Relaxed structures from a DFT study of Bi on Pb's site in PbS (Fm-3m)

They can include metastable forms and reference structures, such as a clean host or a free molecule. Learned potentials proposed many of the starting structures, and made any amorphous part.

A periodic cell (BiPb26S27, charge +1), relaxed in r2SCAN+rVV10:
54
Lattice="8.9129 0 -8.9129 0 8.9129 -8.9129 8.9129 8.9129 0" pbc="T T T"
Bi 8.92 8.915 -17.819
S 8.914 8.91 -14.976
S 11.89 11.873 -14.861
Pb 14.853 11.892 -14.855
S 14.864 14.862 -14.878
Pb 5.933 8.913 -14.843
Pb 11.896 14.853 -14.848
S 8.903 5.958 -11.886
S 5.948 8.912 -11.889
Pb 8.917 8.917 -11.877
S 11.865 8.913 -11.872
S 8.908 11.864 -11.88
Pb 11.892 11.891 -11.888
S 14.853 11.875 -11.895
Pb 8.918 14.849 -11.889
S 11.869 14.863 -11.882
Pb 14.852 14.85 -11.892
S 8.915 2.834 -8.919
Pb 5.933 2.984 -8.919
Pb 2.988 5.935 -8.908
S 5.95 5.96 -8.931
Pb 8.919 5.952 -8.91
S 11.87 5.958 -8.917
S 2.861 8.911 -8.919
Pb 5.949 8.916 -8.918
S 8.914 8.905 -8.925
Pb 11.895 8.919 -8.913
S 14.963 8.914 -8.922
S 5.956 11.865 -8.927
Pb 8.919 11.893 -8.918
S 11.877 11.864 -8.913
S 8.912 14.965 -8.922
S 5.954 2.964 -5.96
S 8.919 5.958 -5.963
S 5.962 8.913 -5.974
S 11.875 8.91 -5.955
S 8.923 11.862 -5.959
Pb 2.981 2.979 -5.934
Pb 8.917 2.987 -5.932
Pb 0.007 5.932 -5.932
S 2.973 5.944 -5.95
Pb 5.941 5.936 -5.937
Pb 2.994 8.915 -5.93
Pb 8.919 8.915 -5.934
Pb 2.988 0.003 -2.985
Pb 0.003 2.982 -2.985
S 2.964 2.963 -2.969
Pb 5.936 2.978 -2.981
Pb 2.981 5.937 -2.975
S 5.936 5.947 -2.985
Pb 5.934 8.914 -2.984
S 8.911 8.912 -2.881
Pb 2.987 2.987 0
Pb 5.937 5.936 -0.003

A periodic cell (BiPb26S27, charge +1), relaxed in r2SCAN+rVV10:
54
Lattice="8.9129 0 -8.9129 0 8.9129 -8.9129 8.9129 8.9129 0" pbc="T T T"
Pb 11.846 8.934 -14.911
S 8.973 8.953 -14.882
Pb 14.812 11.905 -14.908
S 11.947 11.923 -14.816
S 14.925 14.9 -14.833
Pb 8.871 8.933 -11.997
Pb 17.787 11.933 -11.958
Pb 14.805 14.861 -11.951
Pb 11.853 11.908 -11.943
S 8.964 5.997 -11.841
S 6.01 8.95 -11.841
S 11.932 8.954 -11.821
S 8.967 11.908 -11.837
S 14.915 11.92 -11.849
S 11.93 14.904 -11.834
Pb 11.852 2.997 -8.964
Pb 8.87 5.945 -8.978
Pb 5.864 8.938 -8.981
Pb 11.812 8.936 -8.975
Pb 8.866 11.885 -8.98
Pb 14.806 11.936 -8.97
Pb 11.862 14.869 -8.968
S 8.973 2.926 -8.88
S 6.004 5.998 -8.887
S 11.926 6.004 -8.874
S 15.041 8.945 -8.88
S 2.967 8.954 -8.877
S 8.97 8.963 -8.883
S 6.004 11.908 -8.886
S 11.936 11.915 -8.872
S 8.96 15.032 -8.885
Pb 8.88 2.997 -5.994
Pb 5.9 5.96 -5.992
Pb 11.853 5.958 -5.99
Pb 8.874 8.934 -6.041
Pb 14.8 8.933 -5.981
Pb 11.854 11.904 -5.993
Pb 8.877 14.865 -5.991
S 6.018 3.011 -5.915
S 3.036 5.991 -5.907
S 8.974 6.001 -5.92
S 6.029 8.952 -5.922
S 11.952 8.955 -5.9
S 8.977 11.912 -5.915
Pb 5.881 8.935 -3.055
Pb 5.895 3.004 -3.037
Pb 8.875 5.937 -3.043
Pb 2.942 5.955 -3.03
Pb 11.865 8.93 -3.043
S 3.024 3.007 -2.92
S 5.999 5.983 -2.942
S 8.979 8.953 -2.804
Pb 5.889 5.935 -0.06
Bi 8.849 8.925 -0.081

A periodic cell (BiPb63S64, charge +1), relaxed in r2SCAN+rVV10:
128
Lattice="-11.8838 0 11.8838 0 11.8838 11.8838 -11.8838 11.8838 0" pbc="T T T"
S -11.888 11.882 2.881
S -2.982 2.969 2.96
Pb -0.016 2.978 2.97
S -5.952 5.939 2.957
Pb -2.991 5.94 2.961
S -8.924 8.911 2.96
Pb -5.952 8.904 2.962
Pb -8.917 11.88 2.968
S -5.953 2.966 5.932
Pb -2.989 2.97 5.93
S -8.928 5.94 5.933
Pb -5.96 5.938 5.925
S -2.982 5.939 5.93
Pb -0.012 5.938 5.931
S -11.895 8.917 5.936
Pb -8.922 8.903 5.933
S -5.954 8.911 5.93
Pb -2.989 8.906 5.929
S -14.853 11.881 5.936
S -8.925 11.881 5.945
Pb -5.956 11.881 5.929
S -11.895 14.847 5.938
Pb -11.899 11.88 5.952
S -8.925 2.969 8.903
Pb -5.954 2.97 8.896
S -11.895 5.938 8.911
Pb -8.923 5.94 8.894
S -5.954 5.939 8.903
Pb -2.989 5.938 8.896
S -14.866 8.91 8.903
Pb -11.898 8.903 8.893
S -8.924 8.911 8.906
Pb -5.956 8.906 8.895
S -2.984 8.91 8.901
Pb -0.016 8.895 8.887
S -17.832 11.882 8.915
Pb -14.881 11.882 8.887
S -11.891 11.883 8.912
Pb -8.921 11.881 8.895
S -5.945 11.881 8.913
Pb -3 11.881 8.884
S -14.865 14.853 8.903
Pb -11.898 14.861 8.893
S -8.924 14.851 8.907
S -11.896 17.827 8.912
S -11.89 2.864 11.878
Pb -8.915 2.978 11.869
S -14.857 5.938 11.873
S -8.927 5.942 11.875
Pb -5.954 5.938 11.873
Pb -11.9 5.967 11.868
S -17.832 8.917 11.874
Pb -14.876 8.903 11.871
S -11.892 8.903 11.877
Pb -8.917 8.903 11.873
S -5.949 8.917 11.873
Pb -2.998 8.895 11.869
S -20.886 11.883 11.88
Pb -17.817 11.88 11.869
S -14.856 11.883 11.877
Pb -11.904 11.88 11.865
S -8.888 11.883 11.883
Pb -5.99 11.88 11.866
S -2.84 11.883 11.884
Bi -0.031 11.877 11.855
S -17.83 14.847 11.873
S -5.949 14.846 11.873
Pb -14.876 14.862 11.87
S -11.891 14.87 11.877
Pb -8.918 14.861 11.873
S -14.856 17.827 11.873
Pb -11.9 17.791 11.869
S -8.927 17.823 11.875
Pb -5.954 17.825 11.873
Pb -8.912 20.784 11.87
S -11.89 20.915 11.879
S -11.894 5.942 14.841
S -14.863 8.911 14.844
S -8.924 8.913 14.845
Pb -5.953 8.902 14.847
S -17.823 11.881 14.843
Pb -14.874 11.881 14.848
S -5.944 11.881 14.841
S -8.924 14.85 14.844
S -20.808 14.851 14.844
Pb -17.836 14.858 14.847
S -14.862 14.851 14.844
Pb -5.953 14.859 14.848
S -17.836 17.822 14.841
Pb -14.875 17.823 14.845
S -11.894 17.823 14.841
S -14.865 20.794 14.844
Pb -8.918 5.94 14.851
Pb -11.896 8.903 14.852
S -11.885 11.883 14.88
Pb -8.915 11.881 14.853
Pb -2.995 11.881 14.858
Pb -11.896 14.861 14.851
Pb -8.918 17.823 14.851
Pb -11.899 20.784 14.856
S -11.896 8.917 17.819
Pb -8.922 8.902 17.815
S -14.855 11.881 17.823
Pb -11.903 11.88 17.779
S -8.928 11.881 17.824
Pb -5.954 11.881 17.815
S -17.838 14.85 17.814
S -11.896 14.846 17.819
Pb -20.805 14.858 17.817
Pb -14.875 14.855 17.813
Pb -8.92 14.859 17.815
S -20.812 17.823 17.816
Pb -17.843 17.821 17.809
S -14.866 17.823 17.814
Pb -11.895 17.825 17.815
S -17.837 20.795 17.815
Pb -14.871 20.792 17.814
Pb -8.91 11.88 20.774
Pb -17.839 14.855 20.777
S -14.867 14.853 20.785
Pb -11.9 14.868 20.773
Pb -20.807 17.823 20.778
S -17.838 17.823 20.787
Pb -14.872 17.824 20.78
S -20.808 20.794 20.787
Pb -17.838 20.792 20.781
S -11.884 11.883 20.929
Pb -14.88 14.868 23.752

A periodic cell (BiPb26S27, charge +1), relaxed in HSE06:
54
Lattice="8.9129 0 -8.9129 0 8.9129 -8.9129 8.9129 8.9129 0" pbc="T T T"
Bi 8.921 8.918 -17.819
S 8.911 8.91 -14.995
S 11.889 11.874 -14.861
Pb 14.853 11.892 -14.853
S 14.864 14.862 -14.878
Pb 5.931 8.914 -14.84
Pb 11.898 14.851 -14.846
S 8.903 5.958 -11.887
Pb 2.991 8.915 -11.9
S 5.947 8.912 -11.888
Pb 8.918 8.915 -11.874
S 11.861 8.913 -11.871
S 8.907 11.863 -11.881
Pb 11.893 11.892 -11.89
S 14.853 11.875 -11.894
Pb 8.919 14.848 -11.89
Pb 14.854 14.85 -11.891
S 11.869 14.862 -11.884
S 8.914 2.824 -8.919
Pb 5.934 2.985 -8.916
Pb 2.987 5.932 -8.911
S 5.948 5.959 -8.931
Pb 8.921 5.955 -8.911
S 11.872 5.958 -8.916
S 2.846 8.91 -8.919
Pb 5.953 8.915 -8.914
S 8.912 8.905 -8.926
Pb 11.893 8.916 -8.913
S 14.972 8.913 -8.924
S 5.954 11.865 -8.927
Pb 8.918 11.89 -8.915
S 11.876 11.863 -8.914
Pb 5.94 14.847 -8.914
S 8.911 14.976 -8.924
S 5.956 2.963 -5.961
S 2.972 5.946 -5.95
S 8.918 5.957 -5.964
S 5.961 8.913 -5.973
S 11.876 8.911 -5.957
S 8.922 11.863 -5.958
Pb 2.983 2.982 -5.934
Pb 8.917 2.988 -5.932
Pb 0.007 5.93 -5.931
Pb 5.942 5.937 -5.936
Pb 2.994 8.916 -5.928
Pb 8.92 8.916 -5.935
Pb 0.003 2.983 -2.984
S 2.96 2.964 -2.968
Pb 5.938 2.98 -2.981
Pb 2.982 5.939 -2.974
S 5.935 5.947 -2.985
Pb 5.937 8.914 -2.983
S 8.912 8.912 -2.871
Pb 2.987 2.987 0

A periodic cell (BiPb26S27, net moment 1 μB), relaxed in HSE06:
54
Lattice="8.9129 0 -8.9129 0 8.9129 -8.9129 8.9129 8.9129 0" pbc="T T T"
Pb 14.853 14.855 -17.82
S 8.882 8.909 -14.977
S 11.886 11.892 -14.861
Pb 14.854 11.884 -14.853
S 14.856 14.847 -14.871
Pb 8.921 5.942 -14.842
Pb 5.942 8.914 -14.848
Pb 8.913 11.89 -14.846
Pb 11.899 14.86 -14.845
Pb 5.948 5.948 -11.885
S 8.903 5.943 -11.883
Pb 2.986 8.914 -11.89
S 5.956 8.905 -11.877
Pb 8.916 8.914 -11.878
S 11.888 8.912 -11.903
S 8.911 11.881 -11.887
Pb 11.893 11.885 -11.893
S 14.856 11.882 -11.891
S 11.873 14.847 -11.89
Pb 8.927 14.856 -11.891
S 8.909 2.837 -8.924
Pb 2.993 5.943 -8.911
S 5.951 5.944 -8.93
S 11.876 5.941 -8.921
Pb 8.923 5.969 -8.91
Bi 0.01 8.917 -8.908
S 2.859 8.908 -8.949
Pb 5.953 8.914 -8.918
S 8.907 8.907 -8.927
Pb 11.894 8.916 -8.904
S 14.952 8.915 -8.9
Pb 2.987 11.89 -8.92
S 5.946 11.882 -8.922
Pb 8.918 11.869 -8.916
S 11.871 11.88 -8.914
Pb 14.847 11.885 -8.915
S 8.913 14.969 -8.92
S 5.949 2.978 -5.954
S 2.968 5.942 -5.953
S 8.913 5.941 -5.959
S 11.862 8.919 -5.971
S 8.92 11.88 -5.962
Pb 2.98 2.971 -5.939
Pb 5.947 5.944 -5.934
Pb 2.999 8.915 -5.921
S 5.929 8.913 -5.944
Pb 8.928 8.916 -5.939
S 2.966 2.979 -2.972
Pb 5.938 2.968 -2.98
Pb 2.985 5.945 -2.973
S 5.938 5.932 -2.983
Pb 5.934 8.915 -2.986
Pb 8.917 11.885 -2.985
S 8.934 8.914 -2.885

A periodic cell (BiPb26S27, charge +1), relaxed in DD-RSH-CAM with forces of up to 0.12 eV/Å left:
54
Lattice="8.9129 0 -8.9129 0 8.9129 -8.9129 8.9129 8.9129 0" pbc="T T T"
Bi 8.921 8.922 -17.819
Pb 11.901 11.902 -17.823
S 8.912 8.91 -15.009
S 11.888 11.873 -14.861
Pb 14.853 11.891 -14.854
S 14.865 14.863 -14.878
Pb 5.931 8.915 -14.839
Pb 11.897 14.85 -14.845
S 8.902 5.959 -11.882
Pb 2.991 8.913 -11.901
S 5.948 8.911 -11.886
Pb 8.918 8.912 -11.89
S 11.862 8.915 -11.87
S 8.908 11.861 -11.878
Pb 11.894 11.892 -11.892
S 14.854 11.874 -11.893
Pb 8.92 14.847 -11.897
Pb 14.855 14.85 -11.891
S 11.869 14.862 -11.883
S 8.916 2.815 -8.92
Pb 5.935 2.989 -8.916
Pb 2.993 5.932 -8.912
Pb 8.919 5.942 -8.912
S 5.951 5.962 -8.932
S 11.869 5.959 -8.915
S 2.832 8.91 -8.917
Pb 5.941 8.915 -8.913
S 8.913 8.904 -8.927
Pb 11.904 8.915 -8.913
S 14.987 8.913 -8.926
S 5.954 11.863 -8.929
Pb 8.916 11.899 -8.913
S 11.874 11.861 -8.915
Pb 5.935 14.844 -8.913
S 8.911 14.988 -8.923
S 5.958 2.963 -5.962
S 2.971 5.948 -5.951
S 8.919 5.958 -5.968
S 5.96 8.913 -5.972
S 11.876 8.909 -5.959
S 8.922 11.862 -5.958
Pb 2.983 2.98 -5.934
Pb 8.918 2.989 -5.932
Pb 0.005 5.93 -5.925
Pb 5.944 5.938 -5.939
Pb 2.994 8.918 -5.925
Pb 8.918 8.915 -5.922
Pb 0.001 2.986 -2.986
S 2.959 2.963 -2.965
Pb 5.937 2.978 -2.983
Pb 2.978 5.941 -2.973
S 5.935 5.949 -2.985
Pb 5.934 8.916 -2.988
S 8.912 8.913 -2.853

A periodic cell (BiPb26S27, net moment 1 μB), relaxed in DD-RSH-CAM:
54
Lattice="8.9129 0 -8.9129 0 8.9129 -8.9129 8.9129 8.9129 0" pbc="T T T"
Pb 14.853 14.854 -17.82
S 8.885 8.909 -14.978
S 11.886 11.892 -14.861
Pb 14.854 11.885 -14.854
S 14.858 14.848 -14.872
Pb 8.922 5.941 -14.842
Pb 5.942 8.915 -14.848
Pb 8.914 11.891 -14.846
Pb 11.9 14.86 -14.845
Pb 5.947 5.947 -11.886
S 8.903 5.945 -11.883
Pb 2.985 8.915 -11.89
S 5.956 8.905 -11.878
Pb 8.916 8.914 -11.88
S 11.885 8.912 -11.899
S 8.91 11.879 -11.886
Pb 11.893 11.885 -11.892
S 14.855 11.881 -11.891
S 11.872 14.848 -11.889
Pb 8.925 14.855 -11.891
S 8.909 2.838 -8.924
Pb 2.993 5.942 -8.91
S 5.951 5.946 -8.93
S 11.876 5.943 -8.92
Pb 8.923 5.964 -8.91
Bi 0.01 8.917 -8.908
S 2.858 8.908 -8.946
Pb 5.952 8.914 -8.918
S 8.908 8.907 -8.927
Pb 11.895 8.916 -8.904
S 14.953 8.915 -8.902
Pb 2.987 11.891 -8.919
S 5.946 11.88 -8.923
Pb 8.918 11.873 -8.916
S 11.871 11.878 -8.913
Pb 14.847 11.886 -8.916
S 8.913 14.968 -8.92
S 5.951 2.977 -5.955
S 2.968 5.943 -5.952
S 8.913 5.943 -5.959
S 11.863 8.919 -5.97
S 8.921 11.878 -5.962
Pb 2.98 2.971 -5.939
Pb 5.947 5.944 -5.935
Pb 2.999 8.915 -5.921
S 5.932 8.913 -5.946
Pb 8.928 8.916 -5.938
S 2.965 2.977 -2.971
Pb 5.938 2.968 -2.981
Pb 2.984 5.945 -2.972
S 5.937 5.932 -2.984
Pb 5.934 8.915 -2.986
Pb 8.916 11.886 -2.985
S 8.932 8.914 -2.884
